Calculated properties

crystal	space group	case	theory	remark	result	experiment
In2Ga3P2As3	Imm2	-	DFT (PBEsol)	-	maximum first-shell Ga–neighbour separation r_max 2.464 Å	-
Nowotny–Juza lithium zinc phosphide	-	-	DFT (PBEsol)	-	atomic volume 15.1 Å^3/atom	volume 16.08 Å³/atom (diffraction)
CoPd	R-3m	-	DFT (PBE)	-	N(E) within ~0.2 eV of E_F 1.147 states/eV per atom; average Fermi velocity 3.441 10⁵ m/s; DOS spin polarization near E_F -74.85 %; largest on-site spin moment 1.969 Bohr magnetons; energy difference ΔE with respect to the P3m1 phase 38.70 meV atom⁻¹	CoPd (phase not stated): ordered moment 1.97 μB (for Co, neutron diffraction)
SnGeSe4	-	sheet, +2.4% biaxial strain in its plane	DFT-LDA	doubtful: the gap is so narrow that the bands may be inverted	m_h* (harmonic average over directions) 0.365 m_0	-
Ta2WMo3C6	Cm	+1.5% uniaxial strain along [001]	DFT (PBE)	-	calculated bandgap energy 0.00 eV	-
GaAlPAs	P3m1	-	HSE06@PBE	-	calculated minimum direct band gap 1.977 eV	-
Sn3Ge2SiN8	Pm	+1.5% uniaxial strain along [100]	SevenNet-l3i5 (machine-learned potential)	-	strain-induced change in total energy 0.997 meV atom⁻¹; uniaxial stress (tension positive) 1.506 GPa	-
CaCdO2	P4/mmm	-	DFT-LDA	-	N(E) within ~0.2 eV of E_F 0.099 states/eV per atom	-